First-principles data

rSCAN run on orthorhombic V3Cu (space group Cmmm) finished: mean density of states in a window of roughly ±0.2 eV centred on EF = 0.889 states/eV per atom, average vF = 3.391 10⁵ m/s
SevenNet-l3i5 (machine-learned potential) run on orthorhombic Pt2Ag3 (space group Immm) (remark: without LO-TO splitting) finished: highest-frequency Γ mode without LO–TO splitting = 160 1/cm
HSE06 run on orthorhombic Nb2Ti2CN2 (space group Imm2), on the lattice of Nb2Mo2CN2 finished: calculated E_gap = 0.0 eV
PBEsol run on tetragonal Ti2Ru4RhAl3 (space group P4mm) finished: elastic stiffness constant C33 = 383.0 GPa, elastic stiffness constant C44 = 96.94 GPa, isotropic Poisson ratio (VRH) = 0.285, polycrystalline P-wave velocity = 6.680 km s⁻¹, polycrystalline transverse sound velocity = 3.663 km s⁻¹, Debye temperature from elastic constants = 509.4 K
r2SCAN run on GeO (space group Fm-3m) finished: atomic volume = 13 Å3/atom
MACE-MPA-0 (machine-learned potential) run on Au2In (space group Cmcm) (remark: doubtful: it relaxed to a cell whose proportions differ from the given one's by over 8%) finished: formation energy = -0.1 eV/atom
PBEsol run on zinc-blende cadmium monosulfide (space group F-43m), -2% uniaxial strain along [110] finished: atomic volume = 25 Å3/atom; vs measured: unstrained CdS (F-43m): volume 24.81 Å³/atom (diffraction)
PBEsol run on cubic Rh7Ga (space group Fm-3m), +2.4% uniaxial strain along [001] (remark: without LO-TO splitting) finished: highest-frequency Γ mode without LO–TO splitting = 266 1/cm
PBEsol run on orthorhombic VRuIrPt (space group Pmmm) finished: atomic volume = 14 Å3/atom
r2SCAN run on cubic SrSc2O4 (strontium scandate) (space group Fd-3m), on the lattice of CaSc2O4 finished: mean distance to the closest neighbouring atom = 2.128 Å, Sr-site bond length averaged over the 4 nearest neighbours = 2.270 Å
PET-OMat-S (machine-learned potential) run on orthorhombic Ca2RhNiZn (space group Imm2), at 3 GPa (remark: without LO-TO splitting) finished: highest-frequency Γ mode without LO–TO splitting = 227 1/cm
HSE06 run on arsenopyrite-type RuSbTe (space group P2_1/c) finished: calculated E_gap = 1.5 eV; vs measured: band gap 0.5 eV (thermal gap, from data above 500 K, resistivity vs temperature)
LDA run on monoclinic Ga3PAsSb (space group Cm) finished: formation energy = -0.2 eV/atom
HSE06 run on rhombohedral GaAlB2N4 (space group R3m), at 3 GPa finished: calculated minimum vertical band gap = 5.098 eV
Tersoff (force field) run on orthorhombic Si7C (space group Amm2), -3% biaxial strain in the (010) plane finished: atomic volume = 17 Å3/atom
r2SCAN run on tetragonal K3AgBr2 (space group I4/mmm) finished: direction-averaged hole mass mh (harmonic mean) = 2.789 m_e